DFT results

MgAlCrS4 in #74 was studied in r2SCAN meta-GGA, where its volumetric mass density equals 2.92 g/cm3, its ΔE vs. competing phases equals 5 meV atom⁻¹ and its cohesive energy per atom equals 4.26 eV/atom.
Within r2SCAN meta-GGA, CaAg9Al2 in #141 is found to have a formation energy of -0.10 eV/atom.
A (001)-oriented surface of CaB2C2 in #140 was studied in r2SCAN meta-GGA, where its γ_surf equals 1.39 J/m2.
Ni2Ge3O8 in #12 was studied in r2SCAN+U, where its highest magnetic moment on any atom equals 1.68 μB, its net magnetization equals 0.00 T and its energy of the lowest non-ferromagnetic order relative to the ferromagnetic state equals -2 meV per magnetic atom.
Experimentally, Zn3Ga2Te6 (alloy, F-43m) has a band gap of 1.53 eV (300 K, handbook value). Within HSE06 hybrid DFT, Zn3Ga2Te6 in #5 is found to have a computed energy gap of 1.52 eV.
Mg2ZnS3 in #36 was studied in derived from G₀W₀@HSE06, where its one-shot GW bandgap correction ΔEg on top of HSE06 equals 0.94 eV.
As measured, CrFeAs (P-62m) has a band gap of 0 eV (metallic, no gap). Within r2SCAN meta-GGA, CrFeAs in #189 is found to have a computed energy gap of 0.00 eV.
Within r2SCAN meta-GGA, VGe2 (vanadium digermanide) in #180 is found to have a highest magnetic moment on any atom of 0.43 μB, a net magnetization of 0.11 T, a magnitude of the spin polarisation P at the Fermi energy of 34 % and an energy of the lowest non-ferromagnetic order relative to the ferromagnetic state of 7 meV per magnetic atom.
SrCaO2 in #123 was studied in r2SCAN meta-GGA, where its magnetic moment per atom equals 0.00 μ_B/atom.
Within r2SCAN meta-GGA, TaNb2B6 in #191 is found to have a formation energy of -0.73 eV/atom.
RhAs2 (rhodium diarsenide) in #14 (temperature: 300, doping: 20) was studied in a constant relaxation time in r2SCAN with spin-orbit coupling, where its constant-relaxation-time thermoelectric power for 10²⁰ electrons/cm³ at 300 K equals -186 μV K⁻¹ and its p-type Seebeck coefficient S (CRTA, p = 10²⁰ cm⁻³, T = 300 K) equals 162 μV K⁻¹.
When ZrCr2 (phase not stated) is measured, the density is 6.8 g/cm³. Within r2SCAN meta-GGA, ZrCr2 in #63 is found to have a volumetric mass density of 6.50 g/cm3, a ΔE vs. competing phases of 127 meV atom⁻¹, a cohesive energy per atom of 4.09 eV/atom and a density of states at the Fermi energy of 0.75 per eV per atom.